Formula & Space group & System & Theory & Result \\
\hline
MgGeTeO₆ & P3̄1c, No. 163 & - & a hybrid's calculation of manganese's light (HSE06 ΔSCF on r2SCAN+U's structure, scaled to measurement) & photon energy of Mn(II) emission 2.093 eV \\
LaYSiO₄(CN₂) & P2₁/c, No. 14 & - & DD-r2SCANH with spin-orbit coupling & bandgap difference (lowest direct − fundamental, DD-r2SCANH) 0.05 eV \\
LaNiAg & Pnma & (101) surface, no spin & r²SCAN & work function φ 2.71 eV \\
TlBiO₂ & C2/c, No. 15 & - & rev-vdW-DF2 & formation enthalpy -1.03 eV per atom \\
BiIn₂AsS₆ & Cm, No. 8 & - & a fit to the RPA's screening (on r2SCAN's bands) & inverse screening length μ 1.25 Å⁻¹ \\
Hf₄CdC₃ & P6₃/mmc, No. 194 & - & r²SCAN & formation enthalpy -0.90 eV per atom \\
Ga2TeS2 & I41md & - & QSGW with the vertex & QP energy gap at the vertex-corrected QSGW level 3.66 eV; smallest direct gap in vertex-corrected quasiparticle self-consistent GW 3.77 eV \\
ordered Mg₁.₅Zn₁.₅Ga₄(112) slab & Immm, No. 71 & - & r²SCAN & surface energy σ 0.68 J/m² \\